Simulation summary

formula	space group	case	method	remark	result	experiment
Ta₂GaC	P6₃/mmc, no. 194	at 15 GPa	optB86b-vdW	-	density of states N(E) averaged over approximately EF ± 0.2 eV 0.347 states/eV per atom	-
BaAl₂ZrO₆	P4/mmm, no. 123	at 5 GPa	PBEsol	-	computed bandgap 1.73 eV	-
C₁₂H₃₆Cl₁₂O₆S₆Tc₃	P1̄, no. 2	at 3 GPa	vdW-DF-cx	-	computed bandgap 0.77 eV	-
UPSe	P4/nmm	-	LDA	-	density of states N(E) averaged over approximately EF ± 0.2 eV 2.029 states/eV per atom; near-EF spin polarization 74.75 %; maximum spin magnetic moment on a single atom 1.659 Bohr magnetons	ordered moment 1.35 μB (for U, 4 K, neutron powder diffraction)
K₅PdAgO₂	P4/mmm, no. 123	-1% uniaxial strain along [001]	r2SCAN	-	E_strained − E_unstrained 0.755 meV per atom; uniaxial stress (tension positive) -0.720 GPa	-
Ag7Pb3	C2/m	at 5 GPa	r2SCAN	-	average volume per atom 19.6 Å^3/atom	-
WRe₄Al	F4̄3m, no. 216	-	r2SCAN	without LO-TO splitting	maximum zone-center phonon frequency (no LO-TO splitting) 294 cm^-1	-
NbWPd₈	P4/m, no. 83	-	SCAN	-	optical reflectivity at a wavelength of 589 nm 61.51 %; optical constant n at 589 nm 4.800; optical constant k at λ = 589 nm 4.030; optical constant n at 193 nm 0.899; optical constant k at λ = 193 nm 2.136	-
TiSe₂	P4₂/mnm, no. 136	-	MS2	doubtful: it includes the strain energy of another functional's geometry	enthalpy of formation -1.04 eV/atom	-
GaAlSbAs	Pmm2	-	r2SCAN	-	average volume per atom 25.9 Å^3/atom	-
Cu₂HgTiSeTe₃	Cm, no. 8	-	rev-vdW-DF2	doubtful: it includes the strain energy of another functional's geometry	enthalpy of formation -0.25 eV/atom	-
Ga₃B₅N₅P₃	P3m1, no. 156	on the lattice of Al3B5N5P3	r2SCAN+D3(BJ)	-	density of states N(E) averaged over approximately EF ± 0.4 eV 0.261 states/eV per atom	-